DFT results

At the PBEsol level, Al2 Ga1 O6 Y1 (R32) (remark: without LO-TO splitting) shows a highest Γ-point phonon frequency of 772 cm^-1.
According to revPBE, As1 Ni1 (P6<sub>3</sub>/mmc) (started as wurtzite) has a V/N of 18 Å³ per atom. As measured, As1 Ni1 (Cmc21) has a volume of 14.27 Å³/atom (diffraction).
At the PET-MAD-S 1.6 (machine-learned potential) level, Ag3 P7 Sn1 (P2<sub>1</sub>/m) (+3% biaxial strain in the (001) plane, other dimensions held) shows a strain energy of 16.68 meV/atom and an average in-plane stress (tensile positive) of 4.095 GPa.
According to HSE06, ordered Hf<sub>0.75</sub>Ti<sub>0.25</sub>O<sub>2</sub> (P-4m2) has a calculated energy band gap of 3.8 eV.
At the rev-vdW-DF2 level, Hf1 Pt1 S4 (P2/m) (remark: doubtful) shows a directionally averaged hole effective mass (harmonic mean) of 0.581 mₑ.
According to SevenNet-0 (machine-learned potential), cubic GeS (Fm-3m) has a bulk modulus B<sub>0</sub> of 55 GPa. In experiments on GeS (alpha-SnS type, Pnma), the bulk modulus is 40.7 GPa.
At the SevenNet-l3i5 (machine-learned potential) level, hexagonal Na3Sb (P63/mmc) (-2.4% biaxial strain in the (11-20) plane) shows a minimum optical phonon frequency ω<sub>min</sub> at the Γ point (imaginary modes negative) of 37.65 cm^-1.
At the PBE level, PtPdCo4 (R-3m) (remark: doubtful) shows a net magnetic moment μ of 1.4 μ_B/atom.
According to LDA+U, Cr2 O6 Te1 (P4<sub>2</sub>/mnm) (+1.5% biaxial strain in the (001) plane, other dimensions held) (remark: not the ground state) has a maximum local spin moment of 2.822 μ_B. In experiments on unstrained Cr2 O6 Te1 (P42/mnm), the ordered moment is 2.45 μB (for Cr, 4.2 K).
At the LDA level, SnSeTe (R3m) shows a V/N of 26 Å³ per atom.
At the LDA level, Al5 Cu1 Mo1 W1 (P4/mmm) (+1.6% biaxial strain in the (001) plane) shows a strain energy of 8.690 meV/atom and an average in-plane stress (tensile positive) of 5.891 GPa.
At the PBEsol level, O3 Sr1 Zr1 (Pm-3m) (at 5 GPa) shows a V/N of 14 Å³ per atom. Experimentally, O3 Sr1 Zr1 (Pnma) at ambient pressure has a volume of 13.79 Å³/atom (diffraction).
At the PET-OMat-S (machine-learned potential) level, C4 Nb1 Ti3 (P-43m) shows a V/N of 14 Å³ per atom.
At the MACE-MPA-0+D3(BJ) (machine-learned potential) level, B1 H8 K1 O7 (P-1) shows a formation energy per atom of -1.4 eV atom⁻¹.
At the PBEsol level, ordered AlP<sub>0.5</sub>As<sub>0.5</sub> (R3m) (+1.5% uniaxial strain along [0001]) shows a V/N of 22 Å³ per atom.
According to PBEsol, Li2AuGe (F-43m) (-0.8% uniaxial strain along [001]) has a DOS near E<sub>F</sub> (about ±0.2 eV) of 0.256 states/eV per atom, an average electron speed at the Fermi level of 9.730 10⁵ m/s, a strain energy of 0.123 meV/atom and a uniaxial stress (+ tensile, − compressive) of -0.301 GPa.
According to PBE, Al3 Ni3 Y1 Zr2 (Cm) has a V/N of 17 Å³ per atom.
At the Tersoff (force field) level, 24R-SiC shows a V/N of 10 Å³ per atom. As measured, it has a volume of 10.37 Å³/atom (24-layer polytype, diffraction).
At the PBE level, Mg2ZnS3 (P-3m1) shows a V/N of 17 Å³ per atom.
According to WC, Hf1 O8 Ti2 W1 (Imm2) has a net magnetic moment μ of 0.2 μ_B/atom.
At the PBEsol level, Ge1 Pb4 Se1 Te4 (R3m) (+0.8% biaxial strain in the (0001) plane) shows a m<sub>e</sub>* of 0.50 mₑ.
At the PBE+D3(BJ) level, Ge1 S1 Se1 (P3m1) shows a formation energy per atom of -0.3 eV atom⁻¹.
According to r2SCAN, Bi1 Mn1 Na1 (P4/nmm) (+1.5% biaxial strain in the (110) plane) has a cell length a of 4.551 Å, a length of lattice vector c of 7.746 Å, a volumetric mass density of 5.940 g/cm3, a mean nearest-neighbour (NN) spacing of 3.012 Å and a strain perpendicular to the (110) plane of -0.926 %. In experiments on unstrained Bi1 Mn1 Na1 (P4/nmm), a = 4.527, c = 7.672 Å (powder, 16 K, neutron diffraction).
At the PBEsol level, Ti5Cr2N7 (C2/m) (C2/m order with 38% unlike pairs) shows a V/N of 9 Å³ per atom.
According to MACE-MPA-0 (machine-learned potential), Nb3CS2 (P-3m1) has a formation energy per atom of -0.7 eV atom⁻¹.
At the SevenNet-l3i5 (machine-learned potential) level, layered perovskite Sr<sub>2</sub>RuO<sub>4</sub> (I4/mmm) (-2.4% biaxial strain in the (001) plane, other dimensions held) shows a strain energy of 14.57 meV/atom and an average in-plane stress (tensile positive) of -7.595 GPa.
According to PBEsol, cubic Rb<sub>2</sub>Te has a V/N of 50 Å³ per atom.
According to PBE+D3(BJ), Br1 Mg2 Sb1 (R3m) has a bulk modulus B<sub>0</sub> of 24 GPa.
According to r2SCAN, C1 N1 Ti1 V1 (P4/mmm) has a V/N of 9 Å³ per atom.
At the LDA level, Mn2SnMoO7 (Cm) (-1% biaxial strain in the (001) plane) (remark: doubtful: the gap is so narrow that the bands may be inverted) shows a directionally averaged hole effective mass (harmonic mean) of 1.565 mₑ.
At the B3LYP level, Cd3ZnTe4 (P-43m) shows a calculated direct band gap of 1.777 eV.
At the PET-OMat-S (machine-learned potential) level, Ag1 In1 (P-6m2) (+3% biaxial strain in the (0001) plane) shows a strain energy of 12.46 meV/atom and an average in-plane stress (tensile positive) of 2.139 GPa.